Computed values

PBEsol run on SrV2O4 (Cmcm) (remark: doubtful) finished: maximum local spin moment = 1.429 Bohr magnetons
SevenNet-l3i5 (machine-learned potential) run on TiInF6 (R-3) (remark: doubtful: it relaxed to a cell whose proportions differ from the given one's by over 8%) finished: elastic constant C44 = 33.31 GPa, νH = 0.327, aggregate compressional wave velocity VP = 4.699 km s⁻¹, speed of sound (shear waves, polycrystal) = 2.381 km s⁻¹, θD from elastic constants = 298.3 K
r2SCAN+rVV10 run on V₂OH₂F₂ (C2/c), +1.2% shear deformation between [010] and [001] (remark: doubtful) finished: harmonic average of the effective mass of holes over crystal directions = 3.785 m_0
HISS run on Co₃V (P6₃/mmc), ε_biax = +3% in the (0001) plane finished: calculated bandgap = 0.00 eV
HSE06 run on HgMnBr₂ (C2/m) finished: magnetic moment = 0.00 μ_B/atom
MACE-MPA-0 (machine-learned potential) run on IrSr₂O₄ (P4/mmm), ε_biax = -1% in the (100) plane finished: strain energy = 1.826 meV atom⁻¹, average of the two in-plane principal stresses (tension taken as positive) = -1.775 GPa
r2SCAN run on AuAgK₂Rb₂P₂ (Pm), ε_biax = +1.5% in the (010) plane finished: calculated bandgap = 1.31 eV
CAM-B3LYP run on MgCu2SiS4 (Pmn21), +1.5% biaxial strain in the (100) plane finished: calculated bandgap = 6.00 eV; vs experiment: unstrained MgCu2SiS4 (orthorhombic, Pmn21): band gap 3.2 eV
HSE06 run on AuAsSe (P2₁/m) finished: mean density of states in a window of roughly ±0.2 eV centred on EF = 0.347 states/eV per atom
r2SCAN run on GeSi13 (Cm), -0.8% uniaxial strain along [010] finished: harmonic average of the effective mass of holes over crystal directions = 0.219 m_0, strain energy = 0.718 meV atom⁻¹, stress along the uniaxial loading direction (positive for tension) = -1.412 GPa
HSE06 run on rocksalt CaO, ε_biax = -2.4% in the (110) plane finished: ρ = 3.490 g cm⁻³, mean NN distance = 2.341 angstrom, smallest first-neighbour distance of oxygen = 2.341 angstrom, longest center-to-vertex distance in the O coordination polyhedron = 2.388 angstrom, εzz (z normal to the (110) plane) = 1.431 %; vs experiment: unstrained CaO (Fm-3m): density 3.32 g/cm³ (theoretical density)
MVS run on Pt₂SeO (P4/mmm) finished: mean density of states in a window of roughly ±0.2 eV centred on EF = 0.513 states/eV per atom, Fermi velocity averaged over the Fermi surface = 7.666 10⁵ m/s
SOGGA run on RuTiTaO6 (P42nm) finished: mean density of states in a window of roughly ±0.4 eV centred on EF = 0.324 states/eV per atom, spin polarisation near the Fermi level = -46.92 %, maximum local spin moment = 0.734 Bohr magnetons
SCAN run on cubic perovskite PbCsBr₃ finished: harmonic average of the effective mass of holes over crystal directions = 0.164 m_0; vs experiment: PbCsBr3 (Pnma): hole mass 0.26 m_e (angle-resolved photoelectron spectroscopy)
r2SCAN run on Mg₂NCl (R3̄m) (remark: without LO-TO splitting) finished: highest Γ-point phonon frequency = 488 cm⁻¹
PBEsol run on USn (I41/amd) finished: ΔHf = 0.11 eV per atom